Computed values

formula & symmetry & case & theory & result & measured \\
\hline
Zr₄C₃N & R3̄m, #166 & (101̄0) biaxial strain, ε = -0.8% & DFT (PBE) & lattice parameter a 3.320 Å; c-axis length 32.16 Å; theoretical density 6.776 g/cm3; average nearest-neighbor distance 2.307 Å; shortest center-to-vertex distance in the Zr coordination polyhedron 2.285 Å; longest Zr–X distance (X = first-shell neighbor) 2.383 Å & - \\
SnZn4S3Se2 & R3m & - & LAK & average electron effective mass 0.87 m_0 & - \\
HfZrN2O & Cm & - & HSE06@PBE & computed energy band gap 3.06 eV & - \\
ScNaSe₂O₆ & Pnma, #62 & - & hybrid DFT (HSE06) & computed smallest valence-to-conduction band gap at the same k-point 5.408 eV & optical gap = 5.5 eV (298 K, UV-vis diffuse reflectance) \\